First-principles data

Within r²SCAN, ScCrOS2 (space group Pnma) is found to have a volume of 15.5 Å³/atom. NaPtGe3 (space group #107) was studied in r²SCAN, where its volume equals 19.8 Å³/atom. CaAl2O4 (space group #4) was studied in r²SCANh, where its volume equals 12.7 Å³/atom. In the lab, CaAl2O4 (P21/c) shows a volume of 12.76 Å³/atom (diffraction). Co7Ni3 (space group Amm2) was studied in r²SCAN, where its volume equals 10.7 Å³/atom.